DFT results

When CuO (C2/c) is measured, the Poisson's ratio is 0.31 (polycrystal, measured elastic data extrapolated to full density) and the Debye temperature is 390 K (calorimetric, low-temperature heat capacity). Calculations on hexagonal cupric oxide (CuO) in P6<sub>3</sub>mc, No. 186 with PBEsol yield a C<sub>33</sub> of 278.7 GPa, a C<sub>44</sub> of 18.28 GPa, a Voigt-Reuss-Hill Poisson ratio ν<sub>VRH</sub> of 0.437, a longitudinal sound velocity v<sub>l</sub> (polycrystalline) of 5.431 km/s, a transverse wave speed c<sub>T</sub> in a polycrystalline solid of 1.813 km/s and an elastic Debye temperature θ<sub>D</sub> of 276.0 K. With LDA, we obtain for a sheet of bismuth sulfide (Bi<sub>2</sub>S<sub>3</sub>) a directionally averaged hole effective mass (harmonic mean) of 0.834 m_0. With PBEsol, we obtain for beta-gallium oxide a shortest interatomic distance involving Ga of 1.839 Å. With PET-OMat-S+D3(BJ) (machine-learned potential), we obtain for MgZnHg6SeSTe6 in R3m a cell volume per atom of 31.8 A^3/atom. Experiment gives SnO2 (P42/mnm) a longitudinal speed of sound of 6.91 km/s (polycrystal, ultrasonic) and a transverse speed of sound of 3.75 km/s (polycrystal, ultrasonic). Experiment gives SnO2 (rutile, P42/mnm) a Debye temperature of 563 K. Calculations on pyrite-type tin dioxide with PET-OMat-S (machine-learned potential) yield a longitudinal sound velocity v<sub>l</sub> (polycrystalline) of 6.636 km/s, a transverse wave speed c<sub>T</sub> in a polycrystalline solid of 3.677 km/s and an elastic Debye temperature θ<sub>D</sub> of 539.5 K. Calculations on Ti3PtAl4 in Pm with PET-OMAD-S (machine-learned potential) yield a G<sub>VRH</sub> of 58.32 GPa and a polycrystalline Young's modulus (Hill) of 151.3 GPa. Calculations on CaMg2As2 in P-3m1 with r²SCAN yield a C<sub>33</sub> of 96.55 GPa, a C<sub>44</sub> of 43.60 GPa, a Voigt-Reuss-Hill Poisson ratio ν<sub>VRH</sub> of 0.204, a longitudinal sound velocity v<sub>l</sub> (polycrystalline) of 5.685 km/s, a transverse wave speed c<sub>T</sub> in a polycrystalline solid of 3.468 km/s and an elastic Debye temperature θ<sub>D</sub> of 399.3 K. With PBE+U, we obtain for monoclinic Eu1 Ga4 Pt1 in P2<sub>1</sub>/m, No. 11 a total magnetic moment per atom of 0.00 μ_B/atom. With PBE, we obtain for monoclinic Ge1 N4 Si2 in Pm, No. 6 (uniaxial strain ε = +1% along [100]) a computed band gap E<sub>g</sub> of 3.46 eV. Calculations on Mg6ZnO7 in R-3m (+1.6% uniaxial strain along [0001], other dimensions held) with rigid-ion Morse (force field) yield a ΔE vs. the undeformed cell of 2.338 meV atom⁻¹ and a uniaxial stress σ (positive in tension) of 4.919 GPa. With PBEsol, we obtain for a sheet of In4 S1 Se5 (remark: doubtful) a directionally averaged hole effective mass (harmonic mean) of 0.337 m_0. With PBEsol, we obtain for SnGeSi2O8 in Cmmm a cell volume per atom of 9.3 A^3/atom. Calculations on trigonal Mg1 O6 Zn5 in P3m1, No. 156 (biaxial ε<sub>∥</sub> = +1%, (0001) plane) with PET-OMat-S (machine-learned potential) yield a ΔE vs. the undeformed cell of 1.612 meV atom⁻¹ and a ⟨σ<sub>∥</sub>⟩ (tension positive) of 2.096 GPa. Calculations on hexagonal Ag1 F3 Li2 in P6<sub>3</sub>/mcm, No. 193 with r²SCAN yield a computed band gap E<sub>g</sub> of 2.17 eV. With r²SCAN, we obtain for hexagonal Al1 B1 Ba1 F2 O3 in P-62c, No. 190 (uniaxial strain ε = -0.75% along [0001]) a ⟨ε<sub>⊥</sub>⟩ of 0.127 %. Calculations on orthorhombic Al4 Mn2 V1 in Cmmm, No. 65 with PBE yield a unit-cell edge length a of 5.196 Å, a unit cell dimension b of 8.061 Å and a unit cell dimension c of 4.811 Å. As measured, unstrained TiN (rock-salt, Fm-3m) has a bulk modulus of 318 GPa. Calculations on TiN in Fm-3m (on the lattice of ZrN) with PBE yield a K<sub>0</sub> of 84 GPa. With PBE, we obtain for hexagonal close-packed lithium (remark: doubtful: it includes the strain energy of another functional's geometry) a ΔE vs. FCC of 0.41 meV atom⁻¹. Calculations on trigonal S1 Se2 Sn2 Te1 in P3m1, No. 156 (lattice parameters set to Mo<sub>2</sub>SSe<sub>2</sub>Te values) with r2SCAN+rVV10 yield a mean density of states in a window of roughly ±0.2 eV centred on E<sub>F</sub> of 0.458 states/eV per atom. With PBEsol, we obtain for orthorhombic Fe1 Mn1 Pt2 in Pmmm, No. 47 (remark: not the ground state; doubtful: it includes the strain energy of another functional's geometry) a formation energy from the elements of -0.16 eV per atom. Calculations on tetragonal Cu1 In1 P4 Sn2 in I-4, No. 82 with PET-MAD-S 1.6 (machine-learned potential) yield a G<sub>VRH</sub> of 32.87 GPa, a polycrystalline Young's modulus (Hill) of 84.97 GPa, a C<sub>11</sub> of 94.58 GPa, a C<sub>12</sub> of 54.48 GPa, a C<sub>13</sub> of 55.26 GPa and a C<sub>33</sub> of 95.67 GPa. With MACE-MPA-0 (machine-learned potential), we obtain for monoclinic Fe4 Mn1 Ni5 in P2/m, No. 10 (remark: without LO-TO splitting) a top zone-centre optical mode of 260 cm^-1. With SCAN, we obtain for orthorhombic Au2 Ba1 Ca1 Si2 in Pmm2, No. 25 a computed band gap E<sub>g</sub> of 0.00 eV. Calculations on tetragonal O5 Sb1 Ta1 in I4mm, No. 107 (at 15 gigapascals) with PBEsol yield a change in cell volume of -11.46 %. With PBE, we obtain for tetragonal Al1 As3 Ga2 in I-4m2, No. 119 (uniaxial strain ε = +3% along [110]) a ΔE vs. the undeformed cell of 4.928 meV atom⁻¹ and a uniaxial stress σ (positive in tension) of 2.320 GPa. With HSE06, we obtain for monoclinic Ge1 O6 Si2 in C2, No. 5 a computed minimum direct band gap of 6.880 eV. With PBEsol, we obtain for CaTiCo10 in P6/mmm (-3% biaxial strain in the (0001) plane) (remark: doubtful) a mean density of states in a window of roughly ±0.4 eV centred on E<sub>F</sub> of 1.370 states/eV per atom, a spin polarization P close to the Fermi level of -60.38 % and a max. atomic spin moment m<sub>s</sub> of 1.534 μ_B. With GW (G0W0 from PBE), we obtain for NaMgBi in P4/nmm a computed minimum direct band gap of 0.705 eV. Calculations on Zn5Ge in R32 with PBE yield a unit-cell edge length a of 4.491 Å, a unit cell dimension c of 17.46 Å, a volumetric mass density of 6.527 g/cm3, an average nearest-neighbor distance of 2.620 Å, a shortest Ge–X distance (X in the first shell) of 2.666 Å and a longest Ge bond length in the first coordination shell of 2.666 Å. Experimentally, CdTe (F-43m) has a band gap of 1.45 eV (bulk). With HSE06@PBE, we obtain for zinc blende cadmium telluride in F-43m, No. 216 a computed band gap E<sub>g</sub> of 1.46 eV. With PBEsol, we obtain for tetragonal Al2 Ir1 Rh1 in P4/mmm, No. 123 (biaxial ε<sub>∥</sub> = +1%, (001) plane) a cell volume per atom of 13.4 A^3/atom. When GaN (P63mc) is measured, the highest zone-centre phonon is 692 cm⁻¹ (300 K, inelastic x-ray scattering). Calculations on wurtzite gallium nitride with revPBE+D3(BJ) (remark: without LO-TO splitting) yield a top zone-centre optical mode of 682 cm^-1.